Y$_2$La$_2$Si$_2$O [I4/mmm] | DFT-r2SCAN | mean atomic volume 24 Å³/atom
C$_{20}$H$_{10}$O$_4$ [P-1] | r2SCAN+rVV10 | mean atomic volume 10 Å³/atom
Bi$_{14}$Rh$_3$ [Fddd] | r2SCAN+rVV10 | mean atomic volume 28 Å³/atom
AuLaSi [P6$_3$/mmc] | DFT-r2SCAN | mean atomic volume 23 Å³/atom
NaYBr4 [P2/m] | r2SCAN+rVV10 | mean atomic volume 31 Å³/atom
Ca4MgAl3 [Pbcm] | DFT-r2SCAN | mean atomic volume 27 Å³/atom
ULiRb$_2$Te$_4$ [P2/m] | r2SCAN+rVV10 | mean atomic volume 36 Å³/atom
Ag$_2$SbPS$_4$ [Cm] | DFT-r2SCAN | mean atomic volume 23 Å³/atom
calcite-type VBO$_3$ | r2SCAN+U | mean atomic volume 9 Å³/atom [lab value: volume = 8.64 Å³/atom (diffraction)]
PtNi [P2/m] | DFT-r2SCAN | mean atomic volume 13 Å³/atom
ZrHoSb [I4/mmm] | r2SCAN+rVV10 | mean atomic volume 25 Å³/atom
GdRa$_2$SbO$_6$ [Fm-3m] | DFT-r2SCAN | mean atomic volume 16 Å³/atom
AgTl$_3$K$_2$Br$_6$ [C2/m] | r2SCAN+rVV10 | mean atomic volume 33 Å³/atom
CoNb$_8$ [I4/mmm] | DFT-r2SCAN | mean atomic volume 17 Å³/atom
Cd$_2$TmSbO$_6$ [R3] | DFT-r2SCAN | mean atomic volume 13 Å³/atom
Co$_6$Sc$_{12}$Sb [Im-3] | DFT-r2SCAN | mean atomic volume 19 Å³/atom
OsAg$_2$BaCl$_8$ [P-1] | r2SCAN+rVV10 | mean atomic volume 24 Å³/atom
RhIr4 [R-3m] | DFT-r2SCAN | mean atomic volume 14 Å³/atom
ordered Ba$_{0.75}$Sr$_{0.25}$S [P4/mmm] | r2SCAN+rVV10 | mean atomic volume 31 Å³/atom
Ni$_2$Li$_6$O$_7$ [P-1] | r2SCAN+U | mean atomic volume 8 Å³/atom
PdZn4 [Cmmm] | DFT-r2SCAN | mean atomic volume 14 Å³/atom
EuAu5In [I-4m2] | DFT-r2SCAN | mean atomic volume 20 Å³/atom
AlAgCuZr [F-43m] | DFT-r2SCAN | mean atomic volume 17 Å³/atom
C20H18 [P-1] | r2SCAN+rVV10 | mean atomic volume 9 Å³/atom [lab value: volume = 9.54 Å³/atom (292 K, diffraction)]